According to PBE, Hg₄SeTe₃ (space group P4̄3m) has an a-axis length of 6.562 Å, a crystal density of 7.429 g/cm^3, an average nearest-neighbor distance of 2.800 Å, a shortest Se–neighbor distance in the first coordination shell of 2.758 Å and a maximum distance from Se to its first-shell neighbors of 2.758 Å. At the PBE level, MnFeAs (space group P6̄2m) shows an a-axis length of 6.371 Å, a c-axis lattice parameter of 3.338 Å, a crystal density of 7.883 g/cm^3, an average nearest-neighbor distance of 2.427 Å, a shortest Fe–neighbor distance in the first coordination shell of 2.353 Å and a maximum distance from Fe to its first-shell neighbors of 2.391 Å. As measured, it has a = 6.263, c = 3.544 Å (diffraction).